Calculated properties

DFT-PBEsol run on ordered In0.5Al0.5P0.5As0.5 (Pmm2), pressure: 2 GPa finished: mean atomic volume = 23.4 Å^3/atom
PBE+D3(BJ) run on β-tin-type InSb (I-4m2) finished: mean density of states in a window of roughly ±0.2 eV centred on E_F = 0.409 states/eV per atom, Fermi velocity averaged over the Fermi surface = 11.93 10⁵ m/s
PET-OMat-S (machine-learned potential) run on ordered Sn0.25Ge0.75 (P63mc) finished: E_form = 0.04 eV per atom
MACE-MPA-0 (machine-learned potential) run on HfWSi4 (Cmmm) finished: E_form = -0.30 eV per atom
DFT-r2SCAN run on O3-type NaCrS2 (remark: without LO-TO splitting) finished: ω_max(Γ) = 343 cm^-1
DFT (LDA) run on ordered In0.25Al0.75Sb (P-4m2) finished: Hill-averaged shear modulus G_H = 27.60 GPa, aggregate Young's modulus Y (VRH) = 70.72 GPa, stiffness matrix element C11 = 96.21 GPa, stiffness matrix element C12 = 24.56 GPa, stiffness matrix element C13 = 41.24 GPa
DFT (LDA) run on ordered Hf0.375Ti0.625N (P2/m), ε_biax = +3% in the (001) plane finished: mean density of states in a window of roughly ±0.4 eV centred on E_F = 0.415 states/eV per atom
PBE+D3(BJ) run on SbB5N6 (P-6m2) finished: ρ = 3.265 g/cm^3, mean distance to the closest neighbouring atom = 1.653 Å, a-axis length = 2.861 Å, unit-cell edge length c = 18.64 Å, average distance from the Sb site to its 3 nearest neighbors = 1.652 Å
DFT-PBEsol run on Sr2HfTiO6 (P4/mmm) (remark: doubtful) finished: m_h* (harmonic average over directions) = 1.205 m0
DFT-PBEsol run on Cd3Zn3Se2Te4 (P3m1), under uniaxial strain of +2% in the [1-100] direction (remark: doubtful: the gap is so narrow that the bands may be crossed or inverted) finished: calculated minimum direct band gap = 0.021 eV
DFT (LDA) run on hexagonal close-packed Rh finished: mean density of states in a window of roughly ±0.2 eV centred on E_F = 1.541 states/eV per atom, Fermi velocity averaged over the Fermi surface = 4.304 10⁵ m/s
DFT-PBE run on ordered MnSe0.5Te0.5 (P-6m2) (remark: doubtful) finished: mean density of states in a window of roughly ±0.2 eV centred on E_F = 0.189 states/eV per atom
DFT-PBEsol run on Cd2SSe (Pm), -1% uniaxial strain along [100] finished: mean atomic volume = 26.4 Å^3/atom
GLLB-SC run on LiI (Fm-3m) finished: m_h* (harmonic average over directions) = 0.725 m0
DFT-PBEsol run on Sn3SSeTe (I4mm) finished: mean atomic volume = 27.3 Å^3/atom
DFT (LDA) run on TiNbO4 (Cmmm) finished: mean density of states in a window of roughly ±0.2 eV centred on E_F = 0.561 states/eV per atom
DFT-r2SCAN run on beta-tridymite SiO2, under uniaxial strain of -2.4% in the [11-20] direction (remark: doubtful) finished: m_h* (harmonic average over directions) = 1.487 m0
GW (G0W0@PBEsol) run on anatase HfO2 finished: calculated minimum direct band gap = 6.760 eV; vs lab value: HfO2 (phase not stated): smallest direct gap = 5.9 eV
DFT-PBEsol run on Ta3Nb4VC4 (P3m1) finished: E_form = -0.57 eV per atom
PET-MAD-S 1.6 (machine-learned potential) run on Al6Sb5As (Pm), under uniaxial strain of -1.5% in the [100] direction finished: mean atomic volume = 28.2 Å^3/atom
PBE+D3(BJ) run on 1T-IrTe2 finished: mean density of states in a window of roughly ±0.2 eV centred on E_F = 0.569 states/eV per atom, Fermi velocity averaged over the Fermi surface = 6.054 10⁵ m/s
DFT (LDA) run on MgZnO2 (C2/m) finished: conduction-band effective mass = 0.28 m0
DFT-PBE run on SrNi2As2 (I4/mmm), +2.4% biaxial strain in the (001) plane, other dimensions held finished: mean density of states in a window of roughly ±0.2 eV centred on E_F = 0.641 states/eV per atom, strain energy = 11.36 meV/atom, half-trace of the in-plane stress tensor (compression negative) = 4.013 GPa
DFT (LDA) run on Al3Ni2 (R-3m), (11-20) plane strained biaxially by +3%, remaining dimensions unchanged finished: mean density of states in a window of roughly ±0.2 eV centred on E_F = 0.660 states/eV per atom
DFT-PBEsol run on TlScF4 (P4/mmm) finished: a-axis length = 3.993 Å, unit-cell edge length c = 6.636 Å, ρ = 5.106 g/cm^3, mean distance to the closest neighbouring atom = 2.177 Å, smallest first-neighbour distance of scandium = 1.982 Å, maximum first-shell bond length around scandium = 1.996 Å
DFT-PBEsol run on CoIr3Ni2Si3 (P3m1) finished: magnetic moment per atom = 0.13 μ_B/atom
DFT-r2SCAN run on Ru2Rh3CoAl6 (Pmmm) finished: mean atomic volume = 12.9 Å^3/atom
DFT-PBE run on AuBi2 (Fm-3m) finished: mean atomic volume = 29.6 Å^3/atom
DFT-r2SCAN run on HfSSe, sheet finished: E_vac − E_VBM = 6.01 eV
WC run on LiInAuSn (F-43m) finished: mean density of states in a window of roughly ±0.2 eV centred on E_F = 0.461 states/eV per atom
DFT-PBEsol run on chalcopyrite MgSiN2, under uniaxial strain of +2% in the [110] direction (remark: without LO-TO splitting) finished: ω_max(Γ) = 862 cm^-1; vs lab value: unstrained MgSiN2 (wurtzite-derived orthorhombic, Pna21): highest zone-centre phonon = 1026 cm⁻¹ (powder, Raman)
DFT-PBEsol run on Cu (Fm-3m) finished: mean atomic volume = 11.5 Å^3/atom; vs lab value: volume = 11.58 Å³/atom (diffraction)